h-boron nitride [P63/mmc], -2.4% uniaxial strain along [11-20], other dimensions held | DFT (PBE) (remark: doubtful) | hole mass (harmonic mean over directions) 0.943 m_e
Sr2ScTaO6 [Amm2], +5.4% shear strain between [001] and [100] | DFT (PBEsol) (remark: doubtful: the cell may not be fully relaxed) | electron effective mass 0.42 electron masses
ordered SnS0.6Se1.4 [P3m1], +1.5% biaxial strain in the (0001) plane | HSE06@PBE | calculated smallest direct gap 1.648 eV
α-LiH2N, at 4 GPa | GLLB-SC | hole mass (harmonic mean over directions) 3.357 m_e
Ti2CuAl [P3m1] | r2SCAN meta-GGA | density of states within about 0.2 eV of the Fermi level 0.540 states/eV per atom | mean Fermi velocity 2.833 10⁵ m/s
DyPtBi [F-43m] | DFT (PBEsol) | elastic constant C11 136.8 GPa | elastic constant C12 65.82 GPa | elastic constant C44 40.33 GPa | Poisson's ratio (Hill average) 0.313 | longitudinal speed of sound in a polycrystal 3.325 km/s | transverse speed of sound in a polycrystal 1.736 km/s
SrFe2SnO6 [P4/mmm], at 8 GPa | DFT-LDA | volume 10.0 Å³ per atom
InBTeF4 [F-43m], on the lattice of InBSeF4 | DFT (PBE) (remark: doubtful) | density of states within about 0.2 eV of the Fermi level 0.051 states/eV per atom
Ta6ZrC7 [Immm] | PET-OMAD-S (machine-learned potential) | volume 11.1 Å³ per atom
disodium molybdate [Cmcm], on the lattice of Na2CrO4 | B3LYP | calculated band gap 6.04 eV; vs measured: unstrained Na2MoO4 (Fd-3m): optical gap = 4.57 eV (absorption edge from [F(R)hv]^2 plot, UV-Vis diffuse reflectance)
CuIn2Sn2 [I4/mmm] | DFT (PBEsol) | density of states within about 0.2 eV of the Fermi level 0.420 states/eV per atom
L12 PtCu3 | rVV10 (remark: doubtful) | mean Fermi velocity 5.846 10⁵ m/s
Hf2TiSe6 [Immm] | DFT (PBEsol) (remark: doubtful: it includes the strain energy of another functional's geometry) | formation energy -0.88 eV per atom
MnFe3 [P-6m2] | DFT (PBE) | volume 10.3 Å³ per atom
gamma-nickel | r2SCAN meta-GGA | volume 10.5 Å³ per atom; vs measured: volume = 10.94 Å³/atom (diffraction)
HfNbTi2O8 [Cmm2], +4.5% shear strain between [100] and [001] | r2SCAN+D3(BJ)-ATM (remark: doubtful) | density of states within about 0.4 eV of the Fermi level 0.294 states/eV per atom | spin polarisation near the Fermi level 70.57 %
zinc-blende InP [F-43m] | GW (G0W0 from LDA) | calculated band gap 1.24 eV; vs measured: band gap = 1.35 eV (sphalerite, at Γ)
Y2Sc2AlN5 [R3m] | DFT (PBEsol) | volume 11.8 Å³ per atom
Pb5Se2Te3 [C2/m], -1% biaxial strain in the (001) plane | r2SCAN meta-GGA | electron effective mass 0.15 electron masses
TaNbV2N4 [Pm], +1.5% uniaxial strain along [100] | PET-OMat-S (machine-learned potential) | energy relative to the unstrained cell 3.394 meV/atom | uniaxial stress, positive in tension 7.407 GPa
B1 aluminium antimonide, at 0.5 GPa | DFT (PBE) | density 5.220 g/cm³ | mean distance to the nearest neighbour 2.871 Å | shortest distance from Al to another atom 2.871 Å; vs measured: AlSb (F-43m) at ambient pressure: density = 4218 kg/m³ (298 K)
FeNiSbBr [P3m1] | DFT (PBEsol) | volume 17.3 Å³ per atom
NaSb [P21/c] | SevenNet-l3i5 (machine-learned potential) | volume 30.6 Å³ per atom; vs measured: volume = 29.80 Å³/atom (diffraction)
cobaltous bromide, free-standing 2D crystal | r2SCAN+rVV10 (remark: not the ground state; doubtful) | electron affinity 5.14 eV
Y2NiSiO6 [P4/mmm] | DFT (PBE) | volume 10.4 Å³ per atom
YScO3 [P3m1] | DFT (PBE) | hole mass (harmonic mean over directions) 0.917 m_e
Hf2Ti2CrN5 [Imm2] | DFT-LDA | magnetic moment 0.21 μB per atom
NbOS, free-standing 2D crystal | r2SCAN meta-GGA (remark: doubtful) | work function 6.12 eV
CaPd2Ge2 [I4/mmm], on the lattice of CaNi2Ge2 | DFT (PBEsol) | resistivity times mean free path, ρλ (along c) 10.96 10⁻¹⁶ Ω m²
In6MoO12 [R-3] | DFT (PBE) | calculated smallest direct gap 2.226 eV
Hf3Si3N8 [R-3m] | PET-MAD-S 1.6+D3(BJ) (machine-learned potential) | formation energy -1.29 eV per atom
Ga5AlN6 [Cm] | DFT (PBEsol) | electron effective mass 0.20 electron masses